Calculated properties

GeTaW (P-62m, no. 189) | GGA-PBEsol | bulk modulus: 245 GPa
MoReS$_3$Te (Pmn2$_1$, no. 31) | r2SCAN+D3(BJ)-ATM | volume: 19.6 A^3/atom
Co$_2$TaTi (P4/mmm, no. 123) | EAM (force field) | G$_H$: 45.21 GPa | isotropic Young's modulus in the Voigt–Reuss–Hill (VRH) scheme: 122.8 GPa | elastic stiffness constant C$_{11}$: 201.6 GPa | elastic stiffness constant C$_{12}$: 81.97 GPa | elastic stiffness constant C$_{13}$: 156.1 GPa | elastic stiffness constant C$_{33}$: 200.8 GPa
Co$_2$NbNi (R-3m, no. 166), (0001) surface plane, 18.5 Å film | GGA-PBEsol | calculated band gap E$_g$: 0.00 eV
BCuS$_2$ (I-42d, no. 122) | r²SCAN | a: 4.988 angstrom | cell parameter along the c axis: 9.034 angstrom | volumetric mass density: 4.092 g/cc | mean nearest-neighbour distance: 2.026 angstrom | mean bond length at the Cu site for 4-fold coordination: 2.262 angstrom [expt.: a = 5.044, c = 8.947 Å (powder X-ray diffraction)]
Mg$_3$O$_4$V (Pm-3m, no. 221) | DD-RSH-CAM | calculated largest energy gap near the Fermi level: 4.079 eV | calculated occupied-unoccupied gap: 4.079 eV | maximum spin magnetic moment on a single atom: 2.675 Bohr magnetons
BiSc$_2$Se (R-3m, no. 166), indium incorporated on the scandium sublattice, 1 in 14 | HSE | density of states within about 0.4 eV of the Fermi energy: 0.375 states/eV per atom
Nb$_2$Si$_6$W (C222, no. 21), aluminum incorporated on the silicon sublattice (next to 2 Nb, 9 Si and 3 W), 16.7% Al | HSE | density of states within about 0.4 eV of the Fermi energy: 0.255 states/eV per atom
InPtRh$_2$ (I4/mmm, no. 139) | HSE | calculated band gap E$_g$: 0.00 eV
ZrNi2Si2 (I4/mmm) | LDA | density of states within about 0.2 eV of the Fermi energy: 0.575 states/eV per atom
GaSc$_2$Sn$_3$ (I4$_1$/amd, no. 141) | TM | density of states within about 0.4 eV of the Fermi energy: 0.483 states/eV per atom
Al$_2$OY$_6$ (Fm-3m, no. 225), (111) surface plane, 10.9 Å film | MACE-MPA-0 (machine-learned potential) | E$_{surf}$: 1.11 J/m2
VZnGa2 (I-4m2) | GGA-PBEsol | a: 3.627 angstrom | cell parameter along the c axis: 8.541 angstrom | volumetric mass density: 7.561 g/cc | mean nearest-neighbour distance: 2.565 angstrom | minimum distance between any two atoms: 2.565 angstrom
Hg$_2$STe$_2$Zn (P3m1, no. 156) | r²SCAN | a: 4.391 angstrom | cell parameter along the c axis: 10.74 angstrom | volumetric mass density: 6.982 g/cc | mean nearest-neighbour distance: 2.590 angstrom | minimum distance between any two atoms: 2.313 angstrom
Pd3CuZn2 (P4/mmm), neutral Cu vacancy, 24-atom cell, from the pure elements | LDA (remark: doubtful: it includes the strain energy of another functional's geometry) | energy of formation: 1.48 eV
Nb2IrAl3, (10-10) film, about 9 Å thick (on the ordered crystal's own axes), with Co for the outermost Al | GGA-PBEsol | net spin moment: 0.12 μB per atom
Ba8CaSe3Te6 (P31m) | LDA | volume: 37.1 A^3/atom
KPtRbTe$_2$ (Imm2, no. 44), (100) surface plane, 10.0 Å film | r2SCAN+rVV10 (remark: doubtful: it includes the strain energy of another functional's geometry) | E$_{surf}$: 0.82 J/m2
Mg$_2$SiO$_4$ (magnesium orthosilicate) (I4$_1$/amd, no. 141), arsenic incorporated on the magnesium sublattice, 1 in 8 | MS-PBEl | calculated largest energy gap near the Fermi level: 1.352 eV | calculated occupied-unoccupied gap: 0.673 eV [expt.: undoped Mg2SiO4 (Pnma): optical gap 8.4 eV (optical absorption and reflectivity)]
CrHf$_2$N$_6$Zr$_3$ (P-3m1, no. 164), molybdenum incorporated on the hafnium sublattice, 1 in 6 | MACE-MPA-0 (machine-learned potential) | substitution energy E$_{sub}$: 2.99 eV
W2CoNi (C2/m) | MACE-MPA-0 (machine-learned potential) | heat of formation: 0.25 eV/atom
MnPt$_6$Y (P4/mmm, no. 123), neutral manganese vacancy defect, 32-atom cell, from the pure elements | GGA-PBEsol | energy of formation: 2.08 eV
rock-salt YSb (Fm-3m), (001) surface, 18.4 Å film | r²SCAN | mean nearest-neighbour distance: 3.073 angstrom | height difference between the highest and lowest nuclei in the film: 15.73 angstrom | minimum distance between any two atoms: 3.009 angstrom
Sn3S2Se4, sheet | HSE | E$_{vac}$ − E$_{CBM}$: 4.88 eV